rhombohedral CuZr (space group R-3m) | LDA | density of states N(E) averaged over approximately EF ± 0.2 eV 1.047 states/eV per atom | ⟨vF⟩ 4.006 10⁵ m/s
monoclinic TiSi2O6 (space group C2), -0.75% equibiaxial strain in (001) | r2SCAN+D3(BJ) | calculated smallest valence-to-conduction band gap at the same k-point 4.975 eV
rhombohedral CoNi3Ge4 (space group R3) | r²SCAN | DOS at EF 0.512 states/eV per atom
orthorhombic CaSi2 (space group Pnma) | PBEsol | formation energy per atom -0.3 eV atom⁻¹; vs lab value: CaSi2 (C12, R-3m): formation enthalpy = -151 kJ/mol (298 K)
CaCr2O4 spinel, ferromagnetic (001) sheets with alternating magnetization | PBEsol | calculated smallest valence-to-conduction band gap at the same k-point 1.476 eV
tetragonal BaNiAuGa2 (space group P4/nmm) | PBE | formation energy per atom -0.5 eV atom⁻¹
rhombohedral InAlO3 (space group R32) | PBE | ρ_calc 5.784 g/cm^3 | nearest-neighbor distance averaged over all atoms 1.991 Å | cell parameter a 5.238 Å | unit-cell edge length c 13.76 Å | average distance from the In site to its 6 nearest neighbors 2.204 Å
GeBi2S2Te2, two-dimensional (2D) nanosheet, uniaxially strained in-plane by +1.6%, normal to a shortest lattice vector | PBE (remark: doubtful) | conduction band minimum below the vacuum level 4.9 eV
HfNb2CN2 (space group C2/m) | PET-OMat-S (machine-learned potential) | bulk modulus 265 GPa
FeZn5Te6 (space group P3m1) | PBEsol (remark: doubtful: it includes the strain energy of another functional's geometry) | formation energy per atom -0.2 eV atom⁻¹
monoclinic Pt3NiSi4 (space group Pm), +1% equibiaxial strain in (001) | PBE | density of states N(E) averaged over approximately EF ± 0.2 eV 0.270 states/eV per atom | E(ε) − E(0) 2.296 meV/atom | average in-plane stress (tensile positive) 2.551 GPa
rhombohedral ordered Cs0.75Rb1.25O (space group R3m) | RPBE | electron band mass 0.39 mₑ
orthorhombic PbO (space group Pmn21) | rVV10 | ρ_calc 9.503 g/cm^3 | nearest-neighbor distance averaged over all atoms 2.276 Å | cell parameter a 3.574 Å | b-axis length 6.023 Å | unit-cell edge length c 3.624 Å | average distance from the Pb site to its 3 nearest neighbors 2.377 Å; vs lab value: PbO (phase not stated): density = 9.3 g/cm³
cubic CuCr4VS8 (space group F-43m), -3% equibiaxial strain in (001) | MACE-MPA-0 (machine-learned potential) (remark: not the ground state) | E(ε) − E(0) 11.04 meV/atom | average in-plane stress (tensile positive) -3.424 GPa
tetragonal Sc2In2AlN5 (space group I4mm) | revPBE (remark: doubtful: it includes the strain energy of another functional's geometry) | formation energy per atom -0.6 eV atom⁻¹
monoclinic SnSi2O6 (space group C2) | vdW-DF-cx | electron band mass 0.60 mₑ
rhombohedral CdZnPbGeO6 (space group R3), in the CdZnSnGeO6 lattice | PBEsol (remark: doubtful) | mh* (harmonic average over directions) 1.690 mₑ
B2 TiCo (space group Pm-3m) | WC | total magnetic moment per atom 0.4 μB/atom
tetragonal Fe2Co2N (space group P4/mmm), -3.6% equibiaxial strain in (001) | PBE | strain along the (001) plane normal 2.470 %
rock-salt PbSe (space group Fm-3m) | PBEsol | calculated E_gap 0.2 eV; vs lab value: band gap = 0.26 eV (295 K, optical absorption edge)
Sn3Ge3Si4 (space group Imm2), +0.75% biaxial strain in the (001) plane | PBE | cell parameter a 4.173 Å | b-axis length 4.203 Å | unit-cell edge length c 29.57 Å | ρ_calc 4.395 g/cm^3 | nearest-neighbor distance averaged over all atoms 2.520 Å | distance from germanium to the closest atom in its first coordination shell 2.478 Å
Hf2Ti3N5 (space group C2/m), -1% biaxial strain in the (001) plane | PET-MAD-S 1.6 (machine-learned potential) | mean atomic volume 10 Å^3/atom
monoclinic NbMo3S7Se (space group Pm), -1.5% equibiaxial strain in (001) | r2SCAN+D3(BJ) | cell parameter a 5.515 Å | b-axis length 3.183 Å | unit-cell edge length c 12.31 Å | ρ_calc 5.256 g/cm^3 | nearest-neighbor distance averaged over all atoms 2.409 Å | distance from molybdenum to the closest atom in its first coordination shell 2.391 Å
ordered HfS0.5Se1.5, two-dimensional (2D) nanosheet, in-plane εxx = εyy = +3% | SCAN | conduction band minimum below the vacuum level 5.0 eV
Na2CO3 (space group C2/m), +1.2% biaxial strain in the (001) plane | rSCAN | calculated smallest valence-to-conduction band gap at the same k-point 4.494 eV
monoclinic Ge2SiN4 (space group P21/m) | PBE | cell parameter a 7.938 Å | b-axis length 3.045 Å | unit-cell edge length c 7.970 Å | ρ_calc 4.547 g/cm^3 | nearest-neighbor distance averaged over all atoms 1.788 Å | angle between the a and c axes of the conventional cell 119.6 deg
CaPt2Al9 (space group P6/mmm) | RPBE | density of states N(E) averaged over approximately EF ± 0.4 eV 0.335 states/eV per atom
tetragonal Ba4HfZrTi2O12 (space group I4/mmm), +1% biaxial strain in (001), no Poisson relaxation | PBEsol | nearest-neighbor distance averaged over all atoms 2.192 Å | distance from zirconium to the closest atom in its first coordination shell 2.059 Å | first-shell Zr bond distance (max.) 2.120 Å
cubic LuYOsZn (space group F-43m) | r²SCAN | mean atomic volume 20 Å^3/atom
monoclinic ordered ReSe1.25S0.75 (space group Cm) | rev-vdW-DF2 | mean atomic volume 20 Å^3/atom
trigonal In2B5AlN8 (space group P3m1), -2% equibiaxial strain in (0001) | PBE | mean atomic volume 8 Å^3/atom
monoclinic Li4Nb3Mn3Te2O16 (space group Cm), ε_[010] = -1.2%, uniaxial | PBE (remark: not the ground state) | highest spin moment of any atom 3.996 μ_B | E(ε) − E(0) 2.354 meV/atom | stress along the uniaxial loading direction (positive for tension) -1.088 GPa